formula  symmetry  system  theory  remark  atomic volume [Å3/atom]  expt.
NiPd3InBi  P3m1, trigonal  -  DFT (PBEsol)  -  17  -
Bi4Zr3O12  I4/mmm, tetragonal  -  MACE-MPA-0+D3(BJ) (machine-learned potential)  -  15  -
zirconium trisulfide  Cmcm, orthorhombic  at 3 GPa  GFN1-xTB (tight binding)  doubtful: it relaxed to a cell whose proportions differ from the given one's by over 8%  18  -
CaLa3Te4  Cmmm, orthorhombic  -  DFT (PBEsol)  -  32  -
Fe3CoS6  R-3, rhombohedral  -  N12  -  14  -
Ca3HfMn2O9  P-3m1, trigonal  -  DFT (PBEsol)  -  11  -
rock-salt CaO  Fm-3m  +1.2% uniaxial strain along [110]  rigid-ion Morse (force field)  -  14  unstrained CaO (Fm-3m): volume 13.91 Å³/atom (diffraction)
AuSi  P63/mmc  -  r2SCAN meta-GGA  -  18  -
Ba2Pd6GaAs  R-3m, rhombohedral  -0.5% uniaxial strain along [0001]  HSE06 hybrid DFT  -  22  -
Ta3O8  Pmma, orthorhombic  -  DFT (PBEsol)  -  13  volume 13.02 Å³/atom (diffraction)
SnAu  R-3m, rhombohedral  -  HSE12  doubtful: it relaxed to a cell whose proportions differ from the given one's by over 8%  22  SnAu (P63/mmc): volume 22.35 Å³/atom (diffraction)
Ga3SbAs2  I-4m2, tetragonal  -  r²SCAN+rVV10  -  24  -
La3Ru2Zn4  C2/m  -  SG4  -  21  -
Pt5PbGe  P4/mmm, tetragonal  -  HSE06 hybrid DFT  -  17  -
Sr3Fe2PbO9  P-3m1  -  r2SCAN meta-GGA  -  13  -
Cd4Hg2S5Se  P3m1  -  PET-OMat-S (machine-learned potential)  -  27  -